PBEsol run on CuKH₂O₂ [C2, #5], pressurized to 5 GPa finished: lattice constant a = 6.886 Å, lattice constant b = 5.468 Å, lattice constant c = 3.652 Å, density = 3.388 g/cm³, mean distance to the nearest neighbour = 1.393 Å, change in volume = -18.89 %
HSE06@PBE run on YRbS₂ [R3̄m, #166] finished: computed band gap = 3.3 eV [experimental value: YRbS2 (R-3m): band gap 4.04 eV (doped, band edge in photoluminescence excitation)]
PBEsol run on BaScBO3F2 [P-62c] finished: elastic constant C13 = 35.27 GPa, elastic constant C33 = 96.06 GPa, elastic constant C44 = 38.82 GPa
PBEsol run on Ni₃PtFe₄ [Cmmm, #65] (remark: doubtful: it includes the strain energy of another functional's geometry) finished: formation energy = -0.1 eV per atom
TPSS run on Hf4C3N [Cmmm], +3% uniaxial strain along [100] finished: density of states within about 0.2 eV of the Fermi level = 0.165 states/eV per atom
PBE+D3(BJ) run on In2SeS [R3m] finished: hole mass (harmonic mean over directions) = 0.167 m_e, shear modulus (Hill average) = 15.57 GPa, Young's modulus (Hill average) = 39.54 GPa, elastic constant C11 = 69.12 GPa, elastic constant C12 = 22.56 GPa
HSE06@PBE run on Sn₂PbBaO₆ [P4/mmm, #123], [110] axis strained uniaxially by +1.6% finished: computed band gap = 2.7 eV
r²SCAN run on ordered Hf₀.₂₅Zr₀.₇₅O₂ [Pmm2, #25], (010) in-plane biaxial strain of +1% finished: volume = 11 Å³ per atom
PBE run on ordered Ga₀.₆Al₀.₄P [I4̄m2, #119] (remark: without LO-TO splitting) finished: highest zone-center phonon frequency = 448 cm⁻¹
PBE+D3(BJ) run on SnCs₂GeI₆ [P4/m, #83] (remark: doubtful: the gap is so narrow that the bands may be inverted) finished: mean electron effective mass = 0.07 electron masses
PBE run on MnRhNiGe [F-43m] finished: density of states within about 0.2 eV of the Fermi level = 0.814 states/eV per atom, mean Fermi velocity = 3.491 10⁵ m/s, spin polarisation near the Fermi level = -33.10 %, largest spin moment on one atom = 3.517 μB
LDA run on MoNb₅N₆ [P6̄m2, #187] finished: volume = 10 Å³ per atom
PBE run on Pb₃C₂Ge [P3m1, #156] finished: volume = 24 Å³ per atom
GW (G0W0@PBE) run on anatase-type zirconium oxide finished: computed band gap = 5.7 eV [experimental value: ZrO2 (phase not stated): band gap 5.8 eV (gate oxide)]
PBEsol run on ordered Al₀.₇₅Ga₀.₂₅N [Pm3̄m, #221], (001) in-plane biaxial strain of +1.5% finished: static dielectric constant = 27
rev-vdW-DF2 run on NiCoBi₂O₆ [P4mm, #99], [001] axis strained uniaxially by -2% finished: mean transverse strain = 0.431 %
PBEsol run on Mn2CoNi [Pmmm], +2% biaxial strain in the (001) plane finished: density of states within about 0.4 eV of the Fermi level = 1.300 states/eV per atom, largest spin moment on one atom = 2.179 μB, energy relative to the unstrained cell = 12.16 meV/atom, mean in-plane stress, positive in tension = 8.934 GPa
CHGNet 0.3.0 (machine-learned potential) run on TmMg₃ [Pm3̄m, #221] finished: shear modulus (Hill average) = 12.30 GPa, Young's modulus (Hill average) = 33.36 GPa, elastic constant C11 = 45.83 GPa, elastic constant C12 = 34.93 GPa, elastic constant C44 = 21.03 GPa, Poisson's ratio (Hill average) = 0.356
PBE run on Ag2VNbO6 [R3], on the lattice of Ag2TaNbO6 finished: mean distance to the nearest neighbour = 1.930 Å, mean distance from the V site to its 6 nearest neighbours = 1.986 Å
PBE run on Sn₂Ni₂Cu₃Ag [Amm2, #38] finished: formation energy = 0.0 eV per atom
PBEsol run on W₂ZnCdO₈ [P2, #3] finished: computed smallest direct gap = 2.898 eV
TPSS run on ordered Ga₀.₅Al₀.₅Sb [P4̄m2, #115] (remark: without LO-TO splitting) finished: highest zone-center phonon frequency = 319 cm⁻¹
MACE-MPA-0 (machine-learned potential) run on LuMg₂ [P6₃/mmc, #194] finished: formation energy = 0.0 eV per atom
PBE+U run on Mn₄TlSbO₉ [C2/m, #12] finished: lattice constant a = 19.95 Å, lattice constant b = 3.847 Å, lattice constant c = 11.78 Å, β of the conventional cell = 112.0 °
PBEsol run on Ba₂SbNbO₆ [P4/mmm, #123] finished: formation energy = -2.5 eV per atom
PBEsol run on TiHfZr₂O₈ [Immm, #71], +1.6% biaxial strain in (001), no Poisson relaxation finished: hole mass (harmonic mean over directions) = 1.982 m_e, energy relative to the unstrained cell = 10.86 meV/atom, mean in-plane stress, positive in tension = 9.125 GPa
PBEsol run on Hf₂LaNaO₆ [I4̄2m, #121] (remark: doubtful) finished: mean electron effective mass = 1.24 electron masses
PBEsol run on wurtzite aluminium nitride, applied [0001]–[11̄00] shear of +1.5% finished: lowest optical phonon at the zone centre (negative if imaginary) = 235.4 cm⁻¹, mean electronic relative permittivity = 4.565, long-wavelength refractive index (mean over directions) = 2.136 [experimental value: unstrained AlN (P63mc): electronic permittivity 4.6, refractive index 2.1]
SevenNet-0+D3(BJ) (machine-learned potential) run on ferroelectric LN finished: volume = 11 Å³ per atom [experimental value: volume 10.63 Å³/atom (293 K, diffraction)]
PBEsol run on In2AlP2Sb [Imm2] finished: computed smallest direct gap = 0.302 eV
RPBE run on Hf₂Ge [I4/mcm, #140], +2% biaxial strain in (001), no Poisson relaxation finished: density of states within about 0.2 eV of the Fermi level = 0.395 states/eV per atom
PBE0@PBE run on hexagonal lanthanum(III) oxide (remark: doubtful: the step to a band edge, which was taken from another method's bands, may not hold here) finished: computed smallest direct gap = 6.574 eV [experimental value: La2O3 (C-form, Ia-3): optical gap 5.6 eV (film, onset of strong absorption, UV absorption edge)]